First-principles data

YTaN2O(0 1 0) surface (space group Pmc2_1), t_film = 6.1 Å by r2SCAN → calculated band gap E_g 1.89 eV; vs experiment: bulk YTaN2O (alloy, Pnma): band gap = 2.1 eV (diffuse reflectance)